Computed values

compound	space group	expt.	theory	remark	result
MnScN2	C2/m	-	r²SCAN	elastically unstable	density ρ 5.13 g cm⁻³
Zr3AuC2	P63/mmc	-	r²SCAN	-	interband contribution to ε2 at 0.5 eV 45; interband contribution to ε2 at 0.75 eV 35; interband contribution to ε2 at 1 eV 27; interband contribution to ε2 at 1.25 eV 22; interband contribution to ε2 at 1.5 eV 25; interband contribution to ε2 at 2 eV 15
Na2HfTe3	C2/m	-	r2SCAN+rVV10	-	theoretical band gap 1.20 eV
Ba2Ir3CuSn4	P-4m2	-	r²SCAN	-	barium 5d density of states at the Fermi energy per eV per barium atom 0.57; iridium 5d density of states at the Fermi energy per eV per iridium atom 0.80; copper 3d density of states at the Fermi energy per eV per copper atom 0.13; tin 5s density of states at the Fermi energy per eV per tin atom 0.059; tin 5p density of states at the Fermi energy per eV per tin atom 0.53
SrIn12Bi6	R-3	-	r2SCAN+rVV10	-	average volume of strontium atoms by Bader partitioning 20.5 Å^3; average volume of indium atoms by Bader partitioning 27.4 Å^3; average volume of bismuth atoms by Bader partitioning 35.8 Å^3
rhombohedral LaAlO3	R-3c	band gap 5.6 eV (perovskite), band gap 5.6 eV (single crystal, optical measurement)	HSE06	-	theoretical smallest direct gap 5.38 eV; theoretical Eg (with SOC) 5.31 eV
RbBeCl3	Cmc2_1	-	r2SCAN+rVV10	-	Be quadrupolar coupling constant CQ (absolute value) 0.387 MHz; highest ν_NQR(Be) 0.203 MHz
Cs2Ce2SnS6	C2/m	-	r2SCAN+rVV10	-	electron DOS effective mass 25 mₑ; NC (300 K) 3.1e+21 cm^-3; spacing of the two lowest CBs 0.00 eV; effective mass of a hole (m*h) 4.3 mₑ; density of states effective mass of holes 5.9 mₑ; effective DOS Nv (T = 300 K) 3.6e+20 cm^-3